1. orthorhombic Ga3NAs2 (Imm2), (100) slab, 5.7-Å-thick slab: r²SCAN (remark: doubtful: it includes the strain energy of another functional's geometry) surface energy 0.76 J/m²
2. Ti4C3N (R-3m), B substituting for N, 1 in 4: r²SCAN density of states within about 0.4 eV of the Fermi level 0.165 states/eV per atom
3. sinoite (Si2N2O), arsenic replacing oxygen, 1 of 6 replaced: HSE06@PBE calculated widest gap near the Fermi level 2.880 eV, calculated gap between filled and empty levels 1.897 eV, net spin moment of the cell 1 μB, largest spin moment on one atom 0.304 μB
4. monoclinic ZrHfSe4 (C2/m), 2D sheet, 1-layer slab: HSE06@PBE calculated band gap 1.35 eV
5. CdSe, (10-10) film, about 15 Å thick, with S for the outermost Se: PBE0@PBE ionization potential 6.74 eV
6. monoclinic Al5GaP6 (Pm), selenium replacing phosphorus (site 6 of 6), 1 of 12 replaced: AM05 (remark: doubtful) net spin moment of the cell 0.316 μB, largest spin moment on one atom 0.028 μB
7. trigonal Zr2HfS6 (P-3m1), (11-20) slab, 7.0-Å-thick slab: GGA-PBEsol ionization potential 5.58 eV
8. trigonal ZnMgSSe (P3m1), (11-20) slab, 4.1-Å-thick slab: HSE06@PBE electron affinity 3.01 eV
9. HfSnO4 (P-4m2), V substituting for Sn, 1 in 4: r²SCAN net spin moment of the cell 0.999 μB, largest spin moment on one atom 0.965 μB
10. rhombohedral AlInMgO4 (R3m), neutral magnesium-on-aluminum antisite defect, 28 atoms/cell: GGA-PBEsol net spin moment of the cell 0.999 μB, largest spin moment on one atom 0.121 μB
11. tetragonal Al2NiRh (P4/mmm): GGA-PBEsol formation energy -0.87 eV per atom
12. orthorhombic WVC (Pmn2_1), (100) slab, 4.4-Å-thick slab: PET-OMAD-S (machine-learned potential) surface energy 3.59 J/m²
13. Zn2Ti3O8 (R-3m): rigid-ion Morse (force field) volume 11.4 Å³ per atom
14. cubic PtK2Br6 (Fm-3m): r²SCAN volume 30.9 Å³ per atom [experimental value: volume = 30.80 Å³/atom (diffraction)]
15. AlN, 2D sheet: PBE+D3 ionization potential 5.45 eV
16. SnMgI4Br2, 2D sheet: HSE (remark: doubtful: it includes the strain energy of another functional's geometry) energy of mixing from MgSnBr6 and MgSnI6 as such sheets 3.372 meV/atom
17. BN, sheet: GGA-PBE ionization potential 5.82 eV
18. orthorhombic FeCo (Cmmm), (010) slab, 15.9-Å-thick slab: GGA-PBEsol net magnetic moment 2.21 μB per atom
19. orthorhombic Ga2Al2PSb3 (Amm2), neutral phosphorus interstitial, 32-atom supercell, elemental reference states: LDA (remark: doubtful: it includes the strain energy of another functional's geometry) formation energy 1.49 eV
20. trigonal Al3In3P2Sb4 (P3m1), neutral aluminum-on-indium antisite defect (site 1 of 3), 36-atom supercell, elemental reference states: r²SCAN formation energy -0.14 eV
21. monoclinic AlInB2Sb4 (Cm), (010) slab, 4.0-Å-thick slab: GGA-PBEsol surface energy 0.39 J/m²
22. C14 Al2Hf (P6_3/mmc), (10-10) slab, 9.0-Å-thick slab: GGA-PBEsol surface energy 1.87 J/m²
23. hexagonal Fe2SeTe (P-6m2): PET-OMat-S (machine-learned potential) volume 18.1 Å³ per atom
24. rhombohedral RuLaSr2O6 (R-3), neutral lanthanum-on-strontium antisite defect, 30 atoms/cell: HSE (remark: not the ground state; doubtful: the step to a band edge, which was taken from another method's bands, may not hold here) calculated gap between filled and empty levels 0.000 eV